First-principles data

zircon-type thorium germanate | Boltzmann equation in r²SCAN | proportion of κ_L due to wave-like phonon tunnelling at 300 K (Boltzmann equation, r2SCAN): 3.00 % | ratio of maximum to minimum directional lattice thermal conductivity at 300 K from the Boltzmann transport equation with the r2SCAN functional: 1.15 | lowest principal lattice thermal conductivity at 300 K from the phonon Boltzmann equation with r2SCAN force constants: 10.69 W/m·K | ⟨Γ/ω⟩ (phonon BTE, r2SCAN, 300 K): 1.30 % | average lattice thermal conductivity at 300 K (r2SCAN): 11.2 W/m·K
PdTiF6 (palladium titanium fluoride) in #148 | Boltzmann equation in r²SCAN | proportion of κ_L due to wave-like phonon tunnelling at 300 K (Boltzmann equation, r2SCAN): 6.00 % | ⟨Γ/ω⟩ (phonon BTE, r2SCAN, 300 K): 3.30 %
CdAsP in I212121 | Boltzmann equation in r²SCAN | proportion of κ_L due to wave-like phonon tunnelling at 300 K (Boltzmann equation, r2SCAN): 1.83 % | ratio of maximum to minimum directional lattice thermal conductivity at 300 K from the Boltzmann transport equation with the r2SCAN functional: 1.67 | lowest principal lattice thermal conductivity at 300 K from the phonon Boltzmann equation with r2SCAN force constants: 3.31 W/m·K | ⟨Γ/ω⟩ (phonon BTE, r2SCAN, 300 K): 1.58 % | average lattice thermal conductivity at 300 K (r2SCAN): 4.24 W/m·K
4H-lead iodide in #186 | Boltzmann equation in r²SCAN+rVV10 | proportion of κ_L due to wave-like phonon tunnelling at 300 K (Boltzmann equation, r2SCAN): 7.70 % | ratio of maximum to minimum directional lattice thermal conductivity at 300 K from the Boltzmann transport equation with the r2SCAN functional: 2.29 | lowest principal lattice thermal conductivity at 300 K from the phonon Boltzmann equation with r2SCAN force constants: 0.38 W/m·K | ⟨Γ/ω⟩ (phonon BTE, r2SCAN, 300 K): 4.64 % | r2SCAN BTE lattice thermal conductivity at 300 K, averaged over x, y and z: 0.70 W/m·K | average lattice thermal conductivity at 300 K for a grain size of 20 nm (r2SCAN+rVV10): 0.420 W/m·K
Ca4Sb2Te in #122 | Boltzmann equation in r²SCAN | proportion of κ_L due to wave-like phonon tunnelling at 300 K (Boltzmann equation, r2SCAN): 13.45 % | ratio of maximum to minimum directional lattice thermal conductivity at 300 K from the Boltzmann transport equation with the r2SCAN functional: 1.14 | lowest principal lattice thermal conductivity at 300 K from the phonon Boltzmann equation with r2SCAN force constants: 1.47 W/m·K | ⟨Γ/ω⟩ (phonon BTE, r2SCAN, 300 K): 2.13 % | average lattice thermal conductivity at 300 K (r2SCAN): 1.54 W/m·K
Ga4GeS4 in #205 | Boltzmann equation in r²SCAN | proportion of κ_L due to wave-like phonon tunnelling at 300 K (Boltzmann equation, r2SCAN): 2.93 % | ratio of maximum to minimum directional lattice thermal conductivity at 300 K from the Boltzmann transport equation with the r2SCAN functional: 1.00 | lowest principal lattice thermal conductivity at 300 K from the phonon Boltzmann equation with r2SCAN force constants: 8.79 W/m·K | ⟨Γ/ω⟩ (phonon BTE, r2SCAN, 300 K): 0.64 % | average lattice thermal conductivity at 300 K (r2SCAN): 8.79 W/m·K
orthorhombic silver indium sulfide | Boltzmann equation in r²SCAN | proportion of κ_L due to wave-like phonon tunnelling at 300 K (Boltzmann equation, r2SCAN): 11.51 % | ratio of maximum to minimum directional lattice thermal conductivity at 300 K from the Boltzmann transport equation with the r2SCAN functional: 1.17 | lowest principal lattice thermal conductivity at 300 K from the phonon Boltzmann equation with r2SCAN force constants: 0.82 W/m·K | ⟨Γ/ω⟩ (phonon BTE, r2SCAN, 300 K): 2.92 % | average lattice thermal conductivity at 300 K (r2SCAN): 0.879 W/m·K
Y2CTe in #194 | Boltzmann equation in r²SCAN+rVV10 | proportion of κ_L due to wave-like phonon tunnelling at 300 K (Boltzmann equation, r2SCAN): 2.85 % | ⟨Γ/ω⟩ (phonon BTE, r2SCAN, 300 K): 2.21 %
zinc-blende AlAs in F-43m | Boltzmann equation in r²SCAN | proportion of κ_L due to wave-like phonon tunnelling at 300 K (Boltzmann equation, r2SCAN): 0.32 % | ratio of maximum to minimum directional lattice thermal conductivity at 300 K from the Boltzmann transport equation with the r2SCAN functional: 1.00 | lowest principal lattice thermal conductivity at 300 K from the phonon Boltzmann equation with r2SCAN force constants: 101.92 W/m·K | average frequency-normalised phonon broadening at 300 K at the r2SCAN level: 0.3 % | average lattice thermal conductivity at 300 K (r2SCAN): 101.92 W/m·K [measured: thermal conductivity = 84 W/(m K) (bulk, approximate value)]
FeAl2Se4 (iron aluminum selenide) in #164 | Boltzmann equation in r²SCAN+rVV10 | proportion of κ_L due to wave-like phonon tunnelling at 300 K (Boltzmann equation, r2SCAN): 2.19 % | average frequency-normalised phonon broadening at 300 K from r2SCAN including dispersion interactions: 2.3 %
SrCaCoN2 (strontium calcium cobalt nitride) in #12 | Boltzmann equation in r²SCAN | proportion of κ_L due to wave-like phonon tunnelling at 300 K (Boltzmann equation, r2SCAN): 2.81 % | average frequency-normalised phonon broadening at 300 K at the r2SCAN level: 2.1 %
BeCu2SiTe4 in #121 | Boltzmann equation in r²SCAN+rVV10 | proportion of κ_L due to wave-like phonon tunnelling at 300 K (Boltzmann equation, r2SCAN): 1.00 % | ratio of maximum to minimum directional lattice thermal conductivity at 300 K from the Boltzmann transport equation with the r2SCAN functional: 1.29 | lowest principal lattice thermal conductivity at 300 K from the phonon Boltzmann equation with r2SCAN force constants: 12.27 W/m·K | ⟨Γ/ω⟩ (phonon BTE, r2SCAN, 300 K): 0.90 % | r2SCAN BTE lattice thermal conductivity at 300 K, averaged over x, y and z: 14.64 W/m·K
LuAuO2 in R-3m | Boltzmann equation in r²SCAN | proportion of κ_L due to wave-like phonon tunnelling at 300 K (Boltzmann equation, r2SCAN): 1.48 % | ratio of maximum to minimum directional lattice thermal conductivity at 300 K from the Boltzmann transport equation with the r2SCAN functional: 1.22 | minimum over directions of the r2SCAN lattice thermal conductivity (LTC) at 300 K: 6.80 W/m·K | ⟨Γ/ω⟩ (phonon BTE, r2SCAN, 300 K): 2.91 % | r2SCAN BTE lattice thermal conductivity at 300 K, averaged over x, y and z: 7.81 W/m·K
InAsSe in #62 | Boltzmann equation in r²SCAN+rVV10 (remark: relaxed again to a c axis 7% shorter than its try's) | proportion of κ_L due to wave-like phonon tunnelling at 300 K (Boltzmann equation, r2SCAN): 1.42 % | ⟨Γ/ω⟩ (phonon BTE, r2SCAN, 300 K): 1.38 %
GaZnAsS in #160 | Boltzmann equation in r²SCAN | proportion of κ_L due to wave-like phonon tunnelling at 300 K (Boltzmann equation, r2SCAN): 0.54 % | ratio of maximum to minimum directional lattice thermal conductivity at 300 K from the Boltzmann transport equation with the r2SCAN functional: 1.02 | lowest principal lattice thermal conductivity at 300 K from the phonon Boltzmann equation with r2SCAN force constants: 19.97 W/m·K | ⟨Γ/ω⟩ (phonon BTE, r2SCAN, 300 K): 1.43 % | average lattice thermal conductivity at 300 K (r2SCAN): 20.3 W/m·K
AlCd2CuSe2S2 in #8 | Boltzmann equation in r²SCAN+rVV10 | proportion of κ_L due to wave-like phonon tunnelling at 300 K (Boltzmann equation, r2SCAN): 3.32 % | ratio of maximum to minimum directional lattice thermal conductivity at 300 K from the Boltzmann transport equation with the r2SCAN functional: 3.37 | lowest principal lattice thermal conductivity at 300 K from the phonon Boltzmann equation with r2SCAN force constants: 1.08 W/m·K | ⟨Γ/ω⟩ (phonon BTE, r2SCAN, 300 K): 2.49 % | r2SCAN BTE lattice thermal conductivity at 300 K, averaged over x, y and z: 2.22 W/m·K
In2GeTe in I-42d | Boltzmann equation in r²SCAN | proportion of κ_L due to wave-like phonon tunnelling at 300 K (Boltzmann equation, r2SCAN): 1.78 % | ratio of maximum to minimum directional lattice thermal conductivity at 300 K from the Boltzmann transport equation with the r2SCAN functional: 1.11 | minimum over directions of the r2SCAN lattice thermal conductivity (LTC) at 300 K: 5.15 W/m·K | ⟨Γ/ω⟩ (phonon BTE, r2SCAN, 300 K): 0.99 % | r2SCAN BTE lattice thermal conductivity at 300 K, averaged over x, y and z: 5.51 W/m·K
AgMg2AlTe4 in I-42m | Boltzmann equation in r²SCAN+rVV10 | proportion of κ_L due to wave-like phonon tunnelling at 300 K (Boltzmann equation, r2SCAN): 2.65 % | lattice thermal conductivity anisotropy κ_max/κ_min at 300 K (dispersion-corrected r2SCAN): 1 | lattice thermal conductivity along the least conductive direction at 300 K (dispersion-corrected r2SCAN): 2.72 W/m·K | average frequency-normalised phonon broadening at 300 K from r2SCAN including dispersion interactions: 1.5 % | r2SCAN BTE lattice thermal conductivity at 300 K, averaged over x, y and z: 2.72 W/m·K
O3-ScNaO2 | Boltzmann equation in r²SCAN | proportion of κ_L due to wave-like phonon tunnelling at 300 K (Boltzmann equation, r2SCAN): 2.00 % | ratio of maximum to minimum directional lattice thermal conductivity at 300 K from the Boltzmann transport equation with the r2SCAN functional: 2.22 | lowest principal lattice thermal conductivity at 300 K from the phonon Boltzmann equation with r2SCAN force constants: 6.94 W/m·K | ⟨Γ/ω⟩ (phonon BTE, r2SCAN, 300 K): 1.70 % | r2SCAN BTE lattice thermal conductivity at 300 K, averaged over x, y and z: 12.59 W/m·K | r²SCAN κ_l,avg at T = 300 K and grain size d = 20 nm: 6.5 W/m·K
Fe2BaOS2 in #59 | Boltzmann equation in r²SCAN | proportion of κ_L due to wave-like phonon tunnelling at 300 K (Boltzmann equation, r2SCAN): 2.64 % | ⟨Γ/ω⟩ (phonon BTE, r2SCAN, 300 K): 1.88 %
Li3NbS4 (lithium niobium sulfide) in #215 | Boltzmann equation in r²SCAN | proportion of κ_L due to wave-like phonon tunnelling at 300 K (Boltzmann equation, r2SCAN): 7.45 % | ratio of maximum to minimum directional lattice thermal conductivity at 300 K from the Boltzmann transport equation with the r2SCAN functional: 1.00 | lowest principal lattice thermal conductivity at 300 K from the phonon Boltzmann equation with r2SCAN force constants: 2.34 W/m·K | ⟨Γ/ω⟩ (phonon BTE, r2SCAN, 300 K): 6.94 % | average lattice thermal conductivity at 300 K (r2SCAN): 2.34 W/m·K
CdZn4Se5 (cadmium zinc selenide) in #119 | Boltzmann equation in r²SCAN+rVV10 | proportion of κ_L due to wave-like phonon tunnelling at 300 K (Boltzmann equation, r2SCAN): 2.09 % | ratio of maximum to minimum directional lattice thermal conductivity at 300 K from the Boltzmann transport equation with the r2SCAN functional: 1.62 | lowest principal lattice thermal conductivity at 300 K from the phonon Boltzmann equation with r2SCAN force constants: 5.03 W/m·K | ⟨Γ/ω⟩ (phonon BTE, r2SCAN, 300 K): 1.47 % | direction-averaged lattice thermal conductivity κ_L at 300 K from dispersion-corrected r2SCAN: 7.09 W/m·K
PrSmTe3 (praseodymium samarium telluride) in #62 | Boltzmann equation in r²SCAN | proportion of κ_L due to wave-like phonon tunnelling at 300 K (Boltzmann equation, r2SCAN): 10.27 % | ratio of maximum to minimum directional lattice thermal conductivity at 300 K from the Boltzmann transport equation with the r2SCAN functional: 1.66 | lowest principal lattice thermal conductivity at 300 K from the phonon Boltzmann equation with r2SCAN force constants: 1.37 W/m·K | average frequency-normalised phonon broadening at 300 K at the r2SCAN level: 1.2 % | r2SCAN BTE lattice thermal conductivity at 300 K, averaged over x, y and z: 1.76 W/m·K
Rh2O3(II)-type indium oxide | Boltzmann equation in r²SCAN | proportion of κ_L due to wave-like phonon tunnelling at 300 K (Boltzmann equation, r2SCAN): 3.59 % | ratio of maximum to minimum directional lattice thermal conductivity at 300 K from the Boltzmann transport equation with the r2SCAN functional: 1.02 | lowest principal lattice thermal conductivity at 300 K from the phonon Boltzmann equation with r2SCAN force constants: 11.70 W/m·K | ⟨Γ/ω⟩ (phonon BTE, r2SCAN, 300 K): 1.89 % | average lattice thermal conductivity at 300 K (r2SCAN): 11.82 W/m·K [measured: In2O3 (Ia-3): thermal conductivity = 13.1 W/(m K) (300 K)]